Formula & Space group & Case & Method & Remark & Result & expt. \\
\hline
Ge$_{2}$Sn$_{3}$S$_{6}$Se$_{4}$ & P3m1, trigonal & with the lattice vectors of Ti$_{2}$Sn$_{3}$S$_{6}$Se$_{4}$ & rev-vdW-DF2 & doubtful: the gap is so narrow that the bands may be crossed or inverted & theoretical minimum direct energy gap 0.535 eV & - \\
Sr$_{2}$ScNbO$_{6}$ & C2/m, monoclinic & - & HSE06 hybrid DFT & - & theoretical minimum direct energy gap 4.614 eV & - \\
CH$_{3}$Br & P2$_{1}$/c, monoclinic & - & HSEsol & - & theoretical minimum direct energy gap 5.631 eV & - \\
HfTiN$_{2}$O & I4mm, tetragonal & - & WC & - & theoretical minimum direct energy gap 1.362 eV & - \\
C$_{16}$H$_{12}$N$_{8}$Se$_{2}$ & P$\bar{1}$, triclinic & at 1.5 GPa & HSE06+D3 & - & theoretical minimum direct energy gap 2.798 eV & - \\
La2GeBr2 & P-3m1 & +1.12% shear strain between [1-100] and [11-20] & HSE06+D3 & - & theoretical minimum direct energy gap 0.818 eV; harmonic mean of the directional hole effective masses 0.802 m_e; energy relative to the unstrained structure 0.325 meV/atom; shear stress 0.271 GPa & - \\
Cd$_{2}$Si$_{2}$SbPAs$_{2}$ & C2, monoclinic & - & AM05 & - & theoretical minimum direct energy gap 0.550 eV & - \\
ZnAl$_{4}$P$_{4}$S & R3m, rhombohedral & - & rSCAN & - & theoretical minimum direct energy gap 2.688 eV & - \\
SnGeSi$_{2}$O$_{8}$ & P3, trigonal & - & DFT-LDA & - & theoretical minimum direct energy gap 3.389 eV & - \\
SrLaCuS$_{3}$ & Cmcm, orthorhombic & uniaxial strain ε = +1.6% along [010] & r2SCAN meta-GGA & - & theoretical minimum direct energy gap 1.819 eV & unstrained SrLaCuS3 (alloy, Pnma): band gap = 1.86 eV (diffuse reflectance) \\
C$_{6}$H$_{4}$S$_{4}$ & P2$_{1}$/c, monoclinic & at 1.5 GPa & HSE06+D3(BJ) & - & theoretical minimum direct energy gap 1.973 eV; harmonic mean of the directional hole effective masses 1.700 m_e & - \\
Rn & Im$\bar{3}$m, cubic & - & HSE06+D3 & - & theoretical minimum direct energy gap 6.064 eV; structural energy difference ΔE relative to the fcc phase 4.88 meV/atom & - \\
C$_{4}$H$_{5}$N$_{3}$O$_{2}$ & P1, triclinic & [010] axis strained by +2%, remaining dimensions unchanged & HSE06+D3 & - & theoretical minimum direct energy gap 3.408 eV; harmonic mean of the directional hole effective masses 1.687 m_e; energy relative to the unstrained structure 0.012 meV/atom; applied uniaxial stress (σ > 0 for tension) 0.556 GPa & - \\
N & R$\bar{3}$c, rhombohedral & +1.2% [1$\bar{1}$00]/[11$\bar{2}$0] shear strain & DD-RSH-CAM & - & theoretical minimum direct energy gap 15.02 eV & N2 (Pa-3): optical gap = 8.5 eV (film, 6 K, VUV absorption) \\
C5H11NO5 & Cc & at 2 GPa & optB88-vdW & - & theoretical minimum direct energy gap 5.038 eV & - \\
Sc$_{3}$InSe$_{3}$S$_{3}$ & R3, rhombohedral & - & GGA-PBEsol & - & theoretical minimum direct energy gap 1.571 eV & - \\
CaHfNa2Te4 & P2/m, monoclinic & (010)-plane biaxial strain: +2%, cell clamped out of plane & HSE06 hybrid DFT & - & theoretical minimum direct energy gap 0.895 eV; energy relative to the unstrained structure 5.115 meV/atom; mean in-plane stress σ$_{∥}$ (positive = tensile) 1.274 GPa & - \\
NaNCO & R3m, rhombohedral & at 4 GPa & GGA-PBEsol & - & theoretical minimum direct energy gap 4.672 eV & - \\
Ca$_{3}$Al$_{2}$O$_{6}$ & I4/mmm, tetragonal & - & HSE06 hybrid DFT & - & theoretical minimum direct energy gap 4.407 eV; harmonic mean of the directional hole effective masses 1.001 m_e & - \\
Sc$_{2}$NaSbO$_{6}$ & R3 & - & HSE06 hybrid DFT & - & theoretical minimum direct energy gap 5.404 eV & - \\
Cs$_{3}$Ag$_{2}$I & P4/mmm, tetragonal & uniaxial strain ε = -1.5% along [100] & N12-SX & - & theoretical minimum direct energy gap 1.311 eV & - \\
Tl$_{2}$Al$_{2}$SeS$_{3}$ & C2/m, monoclinic & - & HSE06 hybrid DFT & - & theoretical minimum direct energy gap 3.003 eV & - \\
AgGaS$_{2}$ & R$\bar{3}$m, rhombohedral & - & HSE06 hybrid DFT & - & theoretical minimum direct energy gap 2.323 eV; harmonic mean of the directional hole effective masses 0.559 m_e & AgGaS2 (I-42d): band gap = 2.7 eV (300 K, thermal gap) \\
ScInPbBr$_{6}$ & P312, trigonal & - & HSE06 hybrid DFT & - & theoretical minimum direct energy gap 3.427 eV; harmonic mean of the directional hole effective masses 1.421 m_e & - \\